First-principles data

According to Stillinger-Weber (force field), a sheet of MoS2 (remark: without LO-TO splitting) has a top zone-centre optical mode of 506 1/cm.
According to DFT (PBEsol), ScCu2AlO4 in C2/m (remark: without LO-TO splitting) has a top zone-centre optical mode of 720 1/cm.
At the DFT (PBEsol) level, BeCdHgSe3 in P3m1 (remark: without LO-TO splitting) shows a top zone-centre optical mode of 517 1/cm.
At the MACE-MPA-0 (machine-learned potential) level, BaCa2Sn3O9 in P4/mmm (remark: without LO-TO splitting) shows a top zone-centre optical mode of 767 1/cm.
According to DFT (PBEsol), Sr2PtTeO6 in C2/m (remark: without LO-TO splitting) has a top zone-centre optical mode of 648 1/cm.
According to DFT (PBE), ZrTaN2 in P-6m2 (uniaxial ε_[11-20] = -2.25%, ε⊥ = 0) (remark: without LO-TO splitting) has a top zone-centre optical mode of 655 1/cm.
According to DFT (PBE), titanium orthosilicate in Cmmm (uniaxial ε_[001] = +2%, ε⊥ = 0) (remark: without LO-TO splitting) has a top zone-centre optical mode of 808 1/cm.
According to DFT (PBE), ScGa4AlN6 in Cm (remark: without LO-TO splitting) has a top zone-centre optical mode of 659 1/cm.
According to MACE-MPA-0 (machine-learned potential), GaAlPSb in P3m1 (+2.25% [1-100]/[0001] shear strain) (remark: without LO-TO splitting) has a top zone-centre optical mode of 407 1/cm.
At the PET-MAD-S 1.6 (machine-learned potential) level, HfZrTi2O8 in Cmm2 (under uniaxial strain of +1% in the [100] direction) (remark: without LO-TO splitting) shows a top zone-centre optical mode of 787 1/cm.
According to PET-OMat-S (machine-learned potential), rock-salt SiC in Fm-3m (+3% biaxial strain in the (001) plane, other dimensions held) (remark: without LO-TO splitting) has a top zone-centre optical mode of 425 1/cm. Measurements on unstrained SiC (3C (zinc blende), F-43m) find a highest zone-centre phonon of 797.5 cm⁻¹ (292 K, FTIR reflectance).
At the DFT (PBEsol) level, CuPt-ordered Ga0.5Al0.5As (under uniaxial strain of -0.75% in the [0001] direction) (remark: without LO-TO splitting) shows a top zone-centre optical mode of 362 1/cm.
According to DFT (LDA), InScNAs in P3m1 (remark: without LO-TO splitting) has a top zone-centre optical mode of 480 1/cm.
According to DFT (PBE), tetragonal rutile tin(IV) oxide (under uniaxial strain of -0.75% in the [001] direction) (remark: without LO-TO splitting) has a top zone-centre optical mode of 708 1/cm. Measurements on unstrained SnO2 (rutile, P42/mnm) find a highest zone-centre phonon of 777 cm⁻¹ (single crystal, B2g mode).
At the DFT (r2SCAN) level, CsCl-type PdLi (-1% (001) biaxial strain) (remark: without LO-TO splitting) shows a top zone-centre optical mode of 396 1/cm.
At the PET-OMat-S (machine-learned potential) level, Co2WMoO8 in P2 (remark: without LO-TO splitting) shows a top zone-centre optical mode of 816 1/cm.
At the DFT (PBE) level, In2MoO6 in P42/mnm (remark: without LO-TO splitting) shows a top zone-centre optical mode of 766 1/cm.
According to PET-OMAD-S (machine-learned potential), InAl3Sb4 in R3m (remark: without LO-TO splitting) has a top zone-centre optical mode of 323 1/cm.
According to PET-OMAD-S (machine-learned potential), ScBN2 in P3m1 (remark: without LO-TO splitting) has a top zone-centre optical mode of 1044 1/cm.
At the MACE-MPA-0 (machine-learned potential) level, Mg2SnSiO6 in R3 (in the Mg2GeSiO6 lattice) (remark: without LO-TO splitting) shows a top zone-centre optical mode of 744 1/cm.
At the SevenNet-l3i5 (machine-learned potential) level, KLiBi2O6 in R32 (remark: without LO-TO splitting) shows a top zone-centre optical mode of 641 1/cm.
According to WC, VFe2Al in Fm-3m (+2% biaxial strain in the (110) plane) (remark: without LO-TO splitting) has a top zone-centre optical mode of 393 1/cm.
At the MACE-MPA-0+D3(BJ) (machine-learned potential) level, YSc3AlN5 in R3m (remark: without LO-TO splitting) shows a top zone-centre optical mode of 668 1/cm.
According to DFT (PBE), rutile-type zinc(II) fluoride (+1.6% (001) biaxial strain) (remark: without LO-TO splitting) has a top zone-centre optical mode of 467 1/cm. Experimentally, unstrained ZnF2 (rutile, P42/mnm) has a highest zone-centre phonon of 522 cm⁻¹ (single crystal, B2g, Raman).